Computed values

With DFT-PBEsol, we obtain for an InAuPd4(100) slab (C2/m) (film thickness 4.2 Å) a surface energy σ of 1.80 J/m^2.

With DFT-HSE06, we obtain for ScIn2CrO6 (R3) a calculated widest band gap in the vicinity of the Fermi level of 3.468 eV, a calculated energy separation between the highest filled and lowest empty states of 3.468 eV and a highest spin moment of any atom of 2.631 Bohr magnetons.

With DFT-HSE06, we obtain for NbGdO4 (I41/a) a calculated band gap of 5.47 eV. When NbGdO4 (monoclinic fergusonite, C2/c) is measured, the band gap is 4.93 eV (powder, UV-vis diffuse reflectance).

Calculations on a tin substitutional on antimony (site 1 of 2) in Ca8Sb5Te (I-4) (1/10 substitution) with DFT-r2SCAN (remark: doubtful: the average over energy may be far from the value at the Fermi level itself, and can even change the other way) yield an electronic density of states near the Fermi level (within about 0.4 eV) of 0.361 states/eV per atom.